Simulation summary

Within PBEsol+SOC, Mg2Co3Ga (R-3m) is found to have a density of states N(E) averaged over approximately EF ± 0.2 eV of 0.875 states/eV per atom, a maximum site-projected spin moment of 1.316 Bohr magnetons and a max. abs. orbital moment on a single atom of 0.087 Bohr magnetons.
monoclinic ordered Si₀.₂₅Ge₀.₇₅S (Cm, no. 8) was studied in rVV10, where its average distance d_avg from Si to the 4 nearest atoms equals 2.317 Å and its average distance d_avg from Ge to the 4 nearest atoms equals 2.402 Å.
Within r²SCAN, orthorhombic ScCoIr₂B₂ (Cccm, no. 66) (remark: without LO-TO splitting) is found to have an ω_max(Γ) of 833 cm⁻¹.
Within LDA, rhombohedral CsK₂InCl₆ (R3, no. 146) (+2% isotropic strain within the (0001) plane) is found to have a calculated smallest direct gap of 3.693 eV.
Within LDA, rock-salt InP (Fm-3m, no. 225) (remark: without LO-TO splitting) is found to have an ω_max(Γ) of 178 cm⁻¹. Measurements on InP (F-43m) find a highest zone-centre phonon of 304 cm⁻¹ (at room temperature, by Raman scattering, on a single crystal).
tetragonal BaAgGe₃ (I4mm, no. 107) was studied in r²SCAN+SOC, where its density of states N(E) averaged over approximately EF ± 0.2 eV equals 0.232 states/eV per atom.
Nb2PdSi2 (Immm) (+1.5% uniaxial strain along [100]) was studied in r²SCAN+rVV10, where its calculated band-gap energy equals 0.00 eV.
Within HSE12s, cubic Ta₂NbIr (Fm-3m, no. 225) is found to have a calculated band-gap energy of 0.00 eV.